GeSi3C3Sn in P3m1 (at 4.5 GPa) was studied in optB86b-vdW, where its calculated electronic band gap equals 0.00 eV.
Sn2GeSiSe8 in Cmm2 was studied in LDA, where its calculated electronic band gap equals 0.00 eV.
Within PBE, zinc-blende ZnS in F-43m, #216 is found to have a calculated electronic band gap of 2.01 eV. Experimentally, ZnS (F-43m) has a band gap of 3.68 eV (zincblende, 300 K).
Within PBE0@PBE, Sn2Ge3SiN8 in Pm (-1% biaxial strain in the (001) plane) is found to have a calculated electronic band gap of 3.18 eV.
Within vdW-DF-cx, RuCo₃NiSi₁₀ in Cm, #8 (under 12 GPa pressure) is found to have a calculated electronic band gap of 0.00 eV.
cubic silver tantalate (ε_biax = +1.5% in the (001) plane) was studied in GW (G0W0@PBE), where its calculated electronic band gap equals 2.54 eV.
Within HSE06@PBE, CsLaMoO₅ in P4/nmm, #129 (under 6 GPa pressure) is found to have a calculated electronic band gap of 4.93 eV.
Within PBEsol, TaNb₃C₄ in Pmmm, #47 (+1.5% [001] uniaxial strain) is found to have a calculated electronic band gap of 0.00 eV.
Within HSE06, AlScTa₂O₈ in P2, #3 is found to have a calculated electronic band gap of 5.19 eV.
Li₂TiMoO₆ in R-3, #148 (constrained to the Li₂HfMoO₆ lattice) was studied in PBEsol0, where its calculated electronic band gap equals 3.45 eV.
Within HSE06, Ba2Si in Fm-3m (+0.75% biaxial strain in the (001) plane) is found to have a calculated electronic band gap of 0.29 eV.
Cs2SiF6 in Fm-3m (at 10 GPa) was studied in r2SCAN, where its calculated electronic band gap equals 9.33 eV.
WMoO₅ in Amm2, #38 (+3.6% (001) biaxial strain, out-of-plane dimension fixed) was studied in LDA, where its calculated electronic band gap equals 0.00 eV.
hexagonal boron nitride was studied in LDA, where its calculated electronic band gap equals 3.12 eV. In the lab, it shows a band gap of 6.0 eV (hexagonal).
Within WC, B20 cobalt monosilicide in P2₁3, #198 (-4.5% (001) biaxial strain, out-of-plane dimension fixed) is found to have a calculated electronic band gap of 0.00 eV.
Within LDA, Ag₆InSi in P4/mmm, #123 is found to have a calculated electronic band gap of 0.00 eV.
Within rSCAN, rhombohedral potassium metaniobate in R3m, #160 is found to have a calculated electronic band gap of 2.51 eV.
GeSi₂O₆ in C2, #5 (+1.6% [001] uniaxial strain) was studied in PBE0, where its calculated electronic band gap equals 7.24 eV.
A nanosheet of WMoS₆ was studied in PBE, where its calculated electronic band gap equals 0.00 eV.
In₅As₄Sb in I-4m2, #119 was studied in HSE06, where its calculated electronic band gap equals 0.31 eV.
Within LDA, IrPb in P6/mmm, #191 is found to have a calculated electronic band gap of 0.00 eV.
KNaBr₂ in P-3m1, #164 was studied in PBEsol, where its calculated electronic band gap equals 4.10 eV.
Ge₅STe₄ in I4/mmm, #139 was studied in HSE06, where its calculated electronic band gap equals 0.28 eV.
Within HSE06@PBE, hexagonal gallium monophosphide (constrained to the AlP lattice) is found to have a calculated electronic band gap of 2.06 eV. Measurements on GaP (P63mc) find a band gap of 2.19 eV (nanostructure, film, 10 K, photoluminescence excitation).